Calculated properties

[DFT-HSE06] CCPS (C2/c, monoclinic): calculated minimum vertical gap between the valence and conduction bands = 1.89 eV
[DFT-HSE06] Bi6CoO12 (P-1): calculated minimum vertical gap between the valence and conduction bands = 1.08 eV
[DFT-HSE06] Ca2Ga2O2Se3 (Pbcn, orthorhombic): calculated minimum vertical gap between the valence and conduction bands = 2.89 eV, calculated band gap with SOC = 2.84 eV, D_calc = 3.67 g/cm³, energy above the convex hull of competing phases = 144 meV/atom
[PBE0] Na2Ca3Si3O10 (C2/c, monoclinic): calculated minimum vertical gap between the valence and conduction bands = 7.03 eV, D_calc = 2.86 g/cm³, energy above the convex hull of competing phases = -11 meV/atom
[DFT-HSE06] Ag2CdGeS4 (Pc, monoclinic): calculated minimum vertical gap between the valence and conduction bands = 2.05 eV, D_calc = 4.70 g/cm³, energy above the convex hull of competing phases = -16 meV/atom [expt.: Ag2CdGeS4 (orthorhombic): density = 4.827 g/cm³ (calculated from X-ray cell); Ag2CdGeS4 (orthorhombic, Pna2_1, Pna21): band gap = 2.32 eV]
[r2SCAN+U] γ-magnesium orthogermanate: calculated minimum vertical gap between the valence and conduction bands = 4.12 eV, calculated band gap with SOC = 4.12 eV [expt.: Mg2GeO4 (spinel, Fd-3m): optical gap = 5.1 eV (film, spectroscopic ellipsometry)]
[DFT-HSE06] BaCr2O4 (Pmmn): calculated minimum vertical gap between the valence and conduction bands = 4.10 eV, calculated band gap with SOC = 3.75 eV
[DFT-HSE06] ThTiO4 (I41/amd, tetragonal): calculated minimum vertical gap between the valence and conduction bands = 5.74 eV, calculated band gap with SOC = 5.40 eV
[DFT-HSE06] Ca2Si2As3P (C2, monoclinic): calculated minimum vertical gap between the valence and conduction bands = 2.15 eV, calculated band gap with SOC = 1.68 eV, D_calc = 3.46 g/cm³, energy above the convex hull of competing phases = 64 meV/atom
[DFT-HSE06] MnAlCl6 (C2): calculated minimum vertical gap between the valence and conduction bands = 1.62 eV
[DFT-HSE06] Ba2PdO3 (Immm, orthorhombic): calculated minimum vertical gap between the valence and conduction bands = 2.12 eV
[DFT-HSE06] LaBi3Te6 (P21/m): calculated minimum vertical gap between the valence and conduction bands = 1.15 eV, calculated band gap with SOC = 0.25 eV, D_calc = 7.03 g/cm³, energy above the convex hull of competing phases = 17 meV/atom
[DFT-HSE06] Ca3PbSe4 (R-3m, rhombohedral): calculated minimum vertical gap between the valence and conduction bands = 2.51 eV, calculated band gap with SOC = 2.06 eV, D_calc = 4.93 g/cm³, energy above the convex hull of competing phases = 13 meV/atom
[DFT-HSE06] LiCuIn2Te4 (I-4, tetragonal): calculated minimum vertical gap between the valence and conduction bands = 1.52 eV, calculated band gap with SOC = 1.26 eV
[DFT-HSE06] SrGa2Te4 (I422): calculated minimum vertical gap between the valence and conduction bands = 1.36 eV, calculated band gap with SOC = 0.84 eV [expt.: SrGa2Te4 (I4/mcm): band gap = 0.93 eV (powder, 295 K, diffuse reflectance)]
[DFT-HSE06] CaSi2B2O8 (P-1, triclinic): calculated minimum vertical gap between the valence and conduction bands = 8.40 eV